GeSb$_2$S$_2$Te$_2$ (R3m), nanosheet, 2L / rev-vdW-DF2 (remark: doubtful) / vacuum work function 3.96 eV
lithium metal, (11$\bar{2}$0) surface slab, t ≈ 8 Å, outermost Li atoms replaced with Sc / GGA-PBEsol / vacuum work function 3.20 eV
manganese antimonide, (10$\bar{1}$0) surface slab, t ≈ 10 Å, outermost Sb atoms replaced with P / GGA-PBEsol / vacuum work function 4.72 eV
PbTl$_2$GeTe$_2$ (R3m), nanosheet, 2L / PBE+D3(BJ) / vacuum work function 4.99 eV
L10 TiGa, (110) slab, 21.6 Å thin film / revPBE / vacuum work function 3.65 eV
Ti2O, (10-11) film, about 11 Å thick, with Ag for the outermost Ti / HSE / vacuum work function 4.35 eV
HfVSi$_4$ (Amm2), (010) slab, 8.9 Å thin film / r²SCAN / vacuum work function 4.53 eV
nickel disilicide (I4/mcm), (100) slab, 11.0 Å thin film / GGA-PBEsol / vacuum work function 4.97 eV [lab value: NiSi2 (Fm-3m): work function 5.03 eV]
Heusler TiCo$_2$Sn, (110) slab, 6.4 Å thin film / r²SCAN (remark: doubtful) / vacuum work function 4.40 eV
CoNiGeSi (P21), (100) surface, 13.5 Å film / r²SCAN / vacuum work function 4.84 eV
SrRu$_2$As$_2$ (I4/mmm), (100) slab, 8.3 Å thin film / r²SCAN / vacuum work function 4.07 eV
D023 zirconium trialuminide, (100) slab, 10.0 Å thin film / GGA-PBEsol / vacuum work function 4.32 eV [lab value: ZrAl3 (phase not stated): work function 3.31 eV (1400 K, approximate)]
palladium, (111) slab, 17.9 Å thin film / GGA-PBE / vacuum work function 5.19 eV [lab value: work function 5.44 eV ((111) face)]
TaGa3, (100) film, about 10 Å thick, with Cd for the outermost Ga / optB86b-vdW / vacuum work function 4.54 eV
NiCu$_2$ (C2/m), (110) slab, 9.9 Å thin film / GGA-PBE / vacuum work function 4.52 eV
CuTiGe (Cmcm), (100) slab, 5.6 Å thin film / GGA-PBEsol / vacuum work function 3.97 eV
TiTaGe$_2$Si$_2$ (C2), (100) slab, 8.5 Å thin film / GGA-PBE / vacuum work function 4.26 eV
RhPbBi (Ima2), (010) surface, 13.4 Å film / revPBE / vacuum work function 3.57 eV
TiNbO4 (Cmmm), (100) surface, 13.2 Å film / r²SCAN / vacuum work function 4.76 eV
iron(II) selenide (P4/nmm), nanosheet, 1-layer-thick film / LDA (remark: doubtful) / vacuum work function 4.46 eV [lab value: FeSe (P4/nmm): work function 5.05 eV (on the (001) face, by laser photoemission, on a cleaved crystal)]
cobalt monoboride, (010) surface slab, t ≈ 11 Å, outermost B atoms replaced with C / GGA-PBE / vacuum work function 4.06 eV
VCoSi, (110) surface slab, ca. 12 Å thick, in the ordered crystal's own setting, outermost Si sites occupied by Ti / LDA (remark: doubtful) / vacuum work function 4.26 eV
GeBiSbSe4 (R3m), sheet, 2 layers / LDA (remark: doubtful) / vacuum work function 5.70 eV
silicon carbide (P6$_3$/mmc), (10$\bar{1}$0) slab, 12.5 Å thin film / PBE+D3(BJ) / vacuum work function 5.91 eV [lab value: SiC (6H, P63mc): work function 4.7 eV (300 K, n-type)]
ZrNi4As2 (P42/mnm), (001) surface, 5.6 Å film / GGA-PBEsol / vacuum work function 4.54 eV
WMoSi4 (P4/mmm), (110) surface, 9.0 Å film / GGA-PBE / vacuum work function 4.28 eV
titanium disilicide, (001) surface slab, thickness ≈ 11 Å / GGA-PBE / vacuum work function 3.73 eV
TiW$_4$ (C2/m), (100) slab, 6.5 Å thin film / GGA-PBE / vacuum work function 4.36 eV
SrGaAl, (11$\bar{2}$0) surface slab, t ≈ 11 Å, outermost Al atoms replaced with Cd / AM05 / vacuum work function 3.28 eV
NaSnSb (P6$_3$mc), (10$\bar{1}$0) slab, 7.5 Å thin film / HSE / vacuum work function 3.46 eV
FeCoB (Ima2), (010) surface, 7.5 Å film / GGA-PBE / vacuum work function 3.38 eV
ScAg$_2$ (I4/mmm), (100) slab, 3.6 Å thin film / GGA-PBE / vacuum work function 3.77 eV